Computed values

At the DFT (LDA) level, AlOCl (space group #59) shows a mean atomic volume of 14.2 Å³/atom. As measured, it has a volume of 16.71 Å³/atom (diffraction).
According to DFT (LDA), NbW3S3Se4Te (space group #8) has a mean atomic volume of 19.7 Å³/atom.
At the MACE-MPA-0+D3(BJ) (machine-learned potential) level, KBrF6 (space group R-3) shows a mean atomic volume of 16.5 Å³/atom.
At the PBE+D3(BJ) level, Ge2MoCrTe6 (space group #146) shows a mean atomic volume of 26.2 Å³/atom.
According to PBE+D3, ZnPO3 (space group R3) has a mean atomic volume of 13.7 Å³/atom.
At the DFT-PBEsol level, Co2SbAsSe2 (space group #4) shows a mean atomic volume of 16.4 Å³/atom.
At the DFT (LDA) level, SnSeS (space group #74) shows a mean atomic volume of 23.9 Å³/atom.
At the DFT-PBEsol level, ordered Hf0.5Ti0.5O2 (space group #11) shows a mean atomic volume of 18.5 Å³/atom.
According to SevenNet-l3i5 (machine-learned potential), Ba2LaNbO6 (space group #12) has a mean atomic volume of 16.7 Å³/atom. Measurements on it find a volume of 15.61 Å³/atom (300 K, diffraction).
At the GFN1-xTB (tight binding) level, MgGa2O4 (space group #160) shows a mean atomic volume of 10.8 Å³/atom.
At the PET-OMAD-S (machine-learned potential) level, ordered Sn0.25Si0.75 (space group #122) shows a mean atomic volume of 18.0 Å³/atom.
According to DFT-PBE, B6As2PSb3 (space group #157) has a mean atomic volume of 15.8 Å³/atom.